Simulation summary

When InAlSb2 (space group P-4m2) (-0.5% [100] uniaxial strain) is calculated with GW (G₀W₀@LDA), the calculated direct band gap is 0.958 eV. We ran HSE06+D3(BJ) on ScAlO3 (scandium aluminate) (space group R-3c) and found that its calculated direct band gap is 5.760 eV. We ran HSE06 on GeSiO3 (space group Pm-3m) and found that its calculated direct band gap is 3.526 eV. We ran HSE06 on GeSc2SeTe3 (space group Imm2) (external pressure of 0.5 GPa) and found that its calculated direct band gap is 0.881 eV. When Ba2PbHfO6 (space group Fm-3m) (at the lattice parameters of Ba2PbTiO6) is calculated with HSE06, the calculated direct band gap is 4.804 eV. When ScGe2SbTe5 (space group P3m1) (+3% biaxial strain in the (0001) plane) is calculated with HSEsol, the calculated direct band gap is 0.610 eV. We ran mBJ on Pb2ZrTiO6 (PZT 50/50) (space group I4mm) ((100)-plane biaxial strain: -1%) and found that its calculated direct band gap is 3.252 eV. When orthorhombic indium monosulfide ((001)-plane biaxial strain: -2.25%) is calculated with LDA, the calculated direct band gap is 1.148 eV. Experiment gives unstrained InS (Pnnm) a smallest direct gap of 2.45 eV (single crystal, 290 K, electroreflectance). We ran GW (G₀W₀@PBEsol) on Pb2HfTiO6 (space group Pmm2) and found that its calculated direct band gap is 3.709 eV. We ran revPBE on K2N2O3S3 (space group Pm) and found that its calculated direct band gap is 1.242 eV. When TiWO5 (space group Pmn21) is calculated with PBE, the calculated direct band gap is 1.872 eV. We ran HSE06@PBE on RbPbF3 (space group Pm-3m) (at 2 GPa) and found that its calculated direct band gap is 3.327 eV.